DFT results

Formula; Space group; System; Functional; Remark; Highest Γ-point phonon frequency [cm^-1]; lab value
Cu2SnSb; R-3m; -; r2SCAN; without LO-TO splitting; 158; -
Ga2Al5As2Sb5; R3m; -; PBEsol; without LO-TO splitting; 355; -
Sr7CaP4; R3m; -; r2SCAN; without LO-TO splitting; 267; -
BN; F-43m; +1% uniaxial strain along [001]; r2SCAN; without LO-TO splitting; 1038; unstrained BN (zinc blende, F-43m): highest zone-centre phonon 1055 cm⁻¹ (UV Raman)
Cd3ZnTe3S; Pmm2; -1% uniaxial deformation along [001]; PBEsol; without LO-TO splitting; 258; -
ZrAgZn2; Fm-3m; -; PBEsol; without LO-TO splitting; 214; -
GaAl3SbAs3; R3m; -3.6% uniaxial deformation along [1-100]; PBEsol; without LO-TO splitting; 363; -
W2OF8; C2/m; +1.2% (001) biaxial strain; r2SCAN+rVV10; without LO-TO splitting; 859; -
CoAl2; Fm-3m; -; LDA; without LO-TO splitting; 334; -
Ga2Al3Sb5; I-4m2; -; r2SCAN; without LO-TO splitting; 340; -
skippenite (Bi2Se2Te); -; sheared by +2.4% between the [1-100] and [11-20] axes; GFN1-xTB (tight binding); without LO-TO splitting; 207; unstrained Bi2Se2Te (rhombohedral tetradymite-type, R-3m): highest zone-centre phonon 159 cm⁻¹ (300 K, polarised micro-Raman)
InScO3; R3c; -; PET-OMAD-S (machine-learned potential); without LO-TO splitting; 615; -
In3BP3As; Cm; -; PBEsol; without LO-TO splitting; 681; -
monoclinic yttrium oxide; C2/m; +2.25% uniaxial deformation along [100]; r2SCAN; without LO-TO splitting; 607; unstrained Y2O3 (Ia-3): highest zone-centre phonon 592 cm⁻¹ (powder, Raman)
Ta2MoN3; P-62c; -; HSE06; without LO-TO splitting; 697; -
Cd2HgBe2Se5; R3m; -; r2SCAN; without LO-TO splitting; 543; -
Zn4SeSPo2; I-4; +1% uniaxial deformation along [110]; PET-MAD-S 1.6 (machine-learned potential); without LO-TO splitting; 270; -
Ti6CSb; R-3; -; MACE-MPA-0 (machine-learned potential); without LO-TO splitting; 548; -
copper metasilicate; Pmma; -3% uniaxial deformation along [010]; HSE06+D3(BJ); "not the ground state; without LO-TO splitting"; 1123; -
MoPt2-type VPt2; Immm; -2.25% (010) biaxial strain; PET-OMAD-S (machine-learned potential); without LO-TO splitting; 241; -
Zn2SeTe; R-3m; at the lattice parameters of Sn2SeTe; PET-OMAD-S (machine-learned potential); "doubtful: a control may not isolate what it is meant to, or may not be quite as described; without LO-TO splitting"; 184; -
SrHgAsH; P3m1; -; MACE-MPA-0+D3(BJ) (machine-learned potential); without LO-TO splitting; 1152; -
Zn3AsI3; Pm; -; PBEsol; without LO-TO splitting; 284; -
Sr2CdBi2; Cmc21; -; PBEsol; without LO-TO splitting; 146; -
Sc3SnO; Pm-3m; -; PET-OMAD-S (machine-learned potential); without LO-TO splitting; 483; -
Ag4Cd; Immm; on the lattice of Ag4Zn; r2SCAN; without LO-TO splitting; 176; -
MoCu2; I4/mmm; -; HSE06; without LO-TO splitting; 223; -
VMoN; P4/nmm; on the lattice of NbMoN; HISS; without LO-TO splitting; 615; -
wurtzite zinc oxide; P6_3mc; sheared by +4.5% between the [0001] and [11-20] axes; PBEsol; without LO-TO splitting; 531; ZnO (P63mc): highest zone-centre phonon 552 cm⁻¹ (the silent B1 mode, at 10 K, by inelastic neutron scattering, on a single crystal)
PbCdZn6Se8; P-42m; -; PBEsol; without LO-TO splitting; 219; -
Nb3AsN; Pm-3m; -; PBEsol; without LO-TO splitting; 653; -
V2Ir3In; P4/mmm; -; vdW-DF2; without LO-TO splitting; 271; -